Calculated properties

NaAu₃SnTe₄ (space group P4̄3m, No. 215) / r²SCAN / formation energy per atom -0.05 eV/atom
ZrAuZn₂ (space group Fm3̄m, No. 225) / PBEsol / c44 54.32 GPa / direction-averaged Drude plasma frequency 4.505 eV / bulk resistivity × MFP, directional mean 12.59 10⁻¹⁶ Ω m² / Poisson's ratio (Voigt–Reuss–Hill average) 0.360 / longitudinal wave speed cL in a polycrystal 4.213 km s⁻¹ / isotropic aggregate VS 1.970 km s⁻¹
KIrTe₂ (space group P3̄m1, No. 164) / r²SCAN / lattice parameter a 4.110 Å / cell parameter along the c axis 7.720 Å / mass density 7.154 g/cm³ / mean distance to the closest neighbouring atom 2.900 Å
HgZn₃Te₄ (space group Amm2, No. 38) / LDA+SOC (remark: without LO-TO splitting) / ω_max(Γ) 187 1/cm
P₄SeS (space group P1̄, No. 2) / r²SCAN+D4+SOC (remark: doubtful: it includes the strain energy of another functional's geometry) / energy of mixing ΔE_mix (reference states: P₂Se and P₂S, both in space group C2/m) -1.765 meV atom⁻¹
CsBeAs (space group P6₃/mmc, No. 194) / vdW-DF3-opt1 (remark: without LO-TO splitting) / ω_max(Γ) 524 1/cm
YHfGe (space group P4/nmm) / r²SCAN / formation energy per atom -0.76 eV/atom
NbWV₂Si₄ (space group Pmm2, No. 25) / HSE06 (remark: doubtful: it includes the strain energy of another functional's geometry) / formation energy per atom -0.26 eV/atom
HfTiMoPd (space group F4̄3m, No. 216) / PET-OMat-S (machine-learned potential) (remark: without LO-TO splitting) / ω_max(Γ) 212 1/cm
Fe₂Pd (space group Fd3̄m, No. 227) / PBEsol+SOC / net magnetization 1.62 Bohr magnetons per atom
Ti₂Rh₂Co₃Ni (space group Fmmm, No. 69), +2.4% [001] uniaxial strain, lateral dimensions fixed / r²SCAN+SOC / average DOS within approximately ±0.2 eV of the Fermi level 0.939 states/eV per atom
Y₂Ru₃Pt (space group R3̄m, No. 166) / HSE06 / computed electronic band gap 0.00 eV
PbTa₂O₆ (space group C2/m, No. 12) / HSEsol / cell volume per atom 14.6 A^3/atom
Ca₂Cu₂Ga (space group C2/m, No. 12) / HSE12s / computed electronic band gap 0.00 eV
InAl₃PSb₃ (space group R3m, No. 160) / PET-MAD-S 1.6 (machine-learned potential) (remark: without LO-TO splitting) / ω_max(Γ) 413 1/cm
BAsO₄ (space group F4̄3m, No. 216) / MS0 / cell volume per atom 15.4 A^3/atom; vs experiment: BAsO4 (P3121): volume = 10.25 Å³/atom (diffraction)
Ba₂LaRuO₆ (space group R3̄, No. 148), +2% [112̄0] uniaxial strain / optB88-vdW (remark: not the ground state) / largest on-site spin moment 1.959 μ_B; vs experiment: unstrained Ba2LaRuO6 (P-1): ordered moment = 1.96 μB (powder, for Ru, neutron diffraction)
TiAg (space group Pmma, No. 51), ε_biax = +1.2% in the (010) plane / LDA+SOC / net magnetization 0.16 Bohr magnetons per atom
Fr₂SeS₂ (space group Cmc2₁, No. 36) / PBEsol / longitudinal wave speed cL in a polycrystal 2.038 km s⁻¹ / isotropic aggregate VS 1.158 km s⁻¹ / elastic Debye temperature θD 117.2 K
Pb₄Se₃Te (space group Cmmm, No. 65) / HSE06 / cell volume per atom 30.7 A^3/atom
Zr₂Te₃SeCl₄ (space group Cm, No. 8), under +3% shear between [100] and [010] / r²SCAN / E_strain 2.073 meV atom⁻¹ / shear stress component 0.737 GPa
CaAgPtGe2 (space group I-4m2) / HSE06 / average DOS within approximately ±0.2 eV of the Fermi level 0.356 states/eV per atom
Mg₂CuAgSb₂ (space group P4̄m2, No. 115) / PBEsol / bulk modulus B 71 GPa
NbMo₅PtCu (space group Pmm2, No. 25) / HSE12s+SOC / computed electronic band gap 0.00 eV